DFT results

Crystal, Space group, Theory, Result, measured
rhombohedral K7Pb8, R-3m, r2SCAN, mean atomic volume 41.4 Å³ per atom, -
hexagonal Pt3Tl2, P63/mmc, r2SCAN+rVV10, mean atomic volume 19.3 Å³ per atom, volume 19.11 Å³/atom (diffraction)
monoclinic TlBaCl5, C2/c, r2SCAN+rVV10, mean atomic volume 27.1 Å³ per atom, -
BaYCuTe3, Cmcm, r2SCAN, mean atomic volume 31.5 Å³ per atom, volume 30.44 Å³/atom (diffraction)
Hg4SeS3, Pm, r2SCAN+D4, mean atomic volume 25.7 Å³ per atom, -
monoclinic NaMgCrF6, C2, r2SCAN+U, mass density 3.21 g/cc, -
CsKGeI6, I-4, HSE06, theoretical smallest valence-to-conduction band separation at the same k-point 0.78 eV, -
monoclinic PdPt2Cl6, C2/m, r2SCAN+rVV10, enthalpy of formation -0.58 eV per atom, -
rhombohedral rubidium lead trichloride, R3c, r2SCAN+rVV10, magnetization M 0.00 Bohr magnetons per atom, -
cubic HgRh2O4, Fd-3m, r2SCAN, magnetization M 0.00 Bohr magnetons per atom, -
rhombohedral La4Pt11Au3, R-3m, r2SCAN, mean atomic volume 19.6 Å³ per atom, -
FeNF3, P4/mmm, r2SCAN+U, theoretical smallest valence-to-conduction band separation at the same k-point 3.68 eV, -